Calculated properties

compound  space group  system  functional  remark  result  experimental value
monoclinic InAlGaB2N5  Cm  (001) biaxial strain, ε = -0.8%  PBEsol  -  energy relative to the unstrained cell 1.562 meV/atom; mean in-plane stress, positive in tension -3.368 GPa  -
monoclinic Ga2S3  Cc  -  MGGAC  -  computed band gap 2.97 eV  band gap 3.05 eV (monoclinic, single crystal, 300 K, thermoreflectance)
tetragonal ZnCu2GeTe4  I-42m  -  r2SCAN  without LO-TO splitting  top optical phonon 223 cm⁻¹  -
C11b PdTi2  -  under biaxial strain of +1.5% in the (110) plane, other dimensions fixed  PET-MAD-S 1.6 (machine-learned potential)  -  energy relative to the unstrained cell 6.418 meV/atom; mean in-plane stress, positive in tension 4.163 GPa  -
tetragonal Ga4PAs2Sb  I-4  -  PBEsol  -  energy of formation -0.26 eV per atom  -
Sc3TaO7  C2221  -  evGW0@r2SCAN  -  computed band gap 5.56 eV  -
monoclinic rubidium bisulfide  P2_1/m  -  PBEsol+D3  -  computed band gap 3.04 eV  -
tetragonal Ga2InN3  I-4m2  uniaxial strain ∥ [001]: +1.5%  SCAN+rVV10  -  volume 12.7 Å³ per atom  -
CdSnS2  P4/mmm  -  r2SCAN  -  energy of formation -0.55 eV per atom  -
trigonal GaIn2N3  P-3m1  uniaxial strain ∥ [0001]: -1.5%  r2SCAN  -  lattice constant a 3.206 Å; lattice constant c 7.738 Å; density 8.232 g/cm³; mean distance to the nearest neighbour 2.234 Å; shortest distance from N to its first shell of neighbours 2.178 Å; longest distance from N to its first shell of neighbours 2.305 Å  -
hexagonal ScCaB4  P6/mmm  -  rev-vdW-DF2  -  volume 11.0 Å³ per atom  -
fluorite-type strontium dibromide  -  -  HSE06  -  volume 34.0 Å³ per atom  SrBr2 (P4/n): volume 32.08 Å³/atom (diffraction)
tetragonal NbAgRb2O4  I-42m  -  PBEsol  -  mean electron mass 0.58 electron masses  -
cubic In2PtLi  Fm-3m  -  HSE06  -  computed band gap 0.00 eV  -
orthorhombic NbZr2Sb  Ama2  -  PBEsol  -  lowest optical phonon at the zone centre (negative if imaginary) 71.55 cm⁻¹  -
monoclinic SnCdAsSb  Cm  -  HISS  -  volume 31.1 Å³ per atom  -